1. Co₃Rb₂S₄ (space group Fmmm, No. 69): r2SCAN meta-GGA largest spin moment on one atom 1.004 μB
2. HgMnS2 (space group P3m1), on the lattice of HgZnS2: DFT (PBE) largest spin moment on one atom 4.278 μB
3. Zn₂SnMgO₄ (space group Pm, No. 6): MACE-MPA-0 (machine-learned potential) bulk modulus 75 GPa
4. GaAl5As6 (space group P3m1): DFT (PBEsol) formation energy -0.41 eV/atom
5. zinc-blende HfN: DFT (PBE) density of states within about 0.2 eV of the Fermi level 0.327 states/eV per atom, mean Fermi velocity 7.345 10⁵ m/s
6. Ru₃VZr₂Si₃ (space group Amm2, No. 38): SCAN density of states within about 0.2 eV of the Fermi level 0.460 states/eV per atom, spin polarisation near the Fermi level 22.69 %, largest spin moment on one atom 1.494 μB
7. TiMo3N4 (space group P2/m), +1.6% biaxial strain in the (001) plane, other dimensions held: r2SCAN meta-GGA calculated band gap 0.00 eV
8. Na2La2Ti3O10 (space group I4/mmm), +4.5% biaxial strain in the (001) plane, other dimensions held: PET-OMAD-S (machine-learned potential) energy relative to the unstrained cell 43.63 meV/atom, mean in-plane stress, positive in tension 10.99 GPa
9. beta-AlGaO₃, -1% biaxial strain parallel to (001): DFT (PBEsol) longest distance from O to its first shell of neighbours 2.057 Å, strain normal to the (001) plane 0.616 %
10. PdPtFe₂ (space group I4/mmm, No. 139): PET-OMat-S (machine-learned potential) bulk modulus 165 GPa
11. NiTa₃Si₄ (space group Pm, No. 6): rSCAN (remark: doubtful: it includes the strain energy of another functional's geometry) formation energy -0.33 eV/atom
12. YCu2Er (space group Fm-3m), on the lattice of YCu2In: DFT (PBEsol) elastic Debye temperature 293.2 K
13. SnAgSc₂ (space group F4̄3m, No. 216): r2SCAN meta-GGA (remark: doubtful: it includes the strain energy of another functional's geometry) formation energy -0.05 eV/atom
14. Mg₃HgS₂Se₂ (space group P3m1, No. 156): MACE-MPA-0 (machine-learned potential) volume 26.2 Å³/atom
15. GeO₂ (space group C2/c, No. 15): DFT (PBE) calculated band gap 3.38 eV [expt.: GeO2 (rutile, P42/mnm): band gap 4.6 eV (single crystal, spectroscopic ellipsometry)]
16. Si₃P₄ (space group P6₃/m, No. 176), pressure: 1.5 GPa: PBE0 calculated smallest direct gap 1.311 eV
17. TiY₃O₆ (space group P6̄2m, No. 189): r2SCAN meta-GGA lattice constant a 6.829 Å, lattice constant c 4.236 Å, density 3.985 g/cm³, mean distance to the nearest neighbour 2.063 Å, shortest distance from Ti to its first shell of neighbours 1.893 Å, longest distance from Ti to its first shell of neighbours 2.118 Å
18. SnSb₂S₂Te₂, 2D slab, ε_biax = +1% in plane: DFT (PBEsol) (remark: doubtful) ionization potential 4.66 eV
19. wurtzite InSb, +0.5% biaxial strain parallel to (112̄0): revPBE+D3(BJ) lowest optical phonon at the zone centre (negative if imaginary) 22.15 cm⁻¹
20. InGa2Sb3 (space group P3m1): DFT (PBE) lowest optical phonon at the zone centre (negative if imaginary) 33.93 cm⁻¹
21. ScF3 (space group R-3c): DFT (PBE) static dielectric constant 8.4
22. Al₃GaCdZnO₈ (space group R3m, No. 160), +0.75% biaxial strain parallel to (0001): r2SCAN meta-GGA electron effective mass 0.32 m_e
23. Ga2TeSe (space group P63mc), +3% biaxial strain in the (0001) plane: r²SCAN+rVV10 volume 28.6 Å³/atom
24. Sn₂Ni₃Sb₂ (space group Cm, No. 8), -0.8% biaxial strain parallel to (001): DFT (PBEsol) volume 17.6 Å³/atom
25. rhombohedral Al₄C₃ (space group R3̄m, No. 166), -1.5% biaxial strain parallel to (0001): HSE06 hybrid DFT calculated smallest direct gap 2.921 eV
26. ordered SnS₀.₅Se₀.₅ (space group Amm2, No. 38), -3% biaxial strain parallel to (001): rev-vdW-DF2 energy relative to the unstrained cell 19.10 meV/atom, mean in-plane stress, positive in tension -3.999 GPa
27. SnSrSe₃ (space group P6₃/mmc, No. 194), at the lattice parameters of SrSnS₃: PBE+D3(BJ) density of states within about 0.2 eV of the Fermi level 0.476 states/eV per atom
28. ordered Hf₀.₇₅Ti₀.₂₅N (space group Pmm2, No. 25): r2SCAN meta-GGA volume 11.1 Å³/atom
29. CdNiS2 (space group Fd-3m): DFT-LDA formation energy -0.42 eV/atom
30. In₂Ba₃O₃S₃ (space group Imm2, No. 44): LAK (remark: doubtful: it includes the strain energy of another functional's geometry) formation energy -1.99 eV/atom
31. NbHfC₂ (space group P4/mmm, No. 123), at the lattice parameters of TaNbC₂: revTPSS density of states within about 0.2 eV of the Fermi level 0.282 states/eV per atom, mean Fermi velocity 7.293 10⁵ m/s
32. ZrHfBa₂O₆ (space group P4/mmm, No. 123): r2SCAN meta-GGA calculated band gap 3.85 eV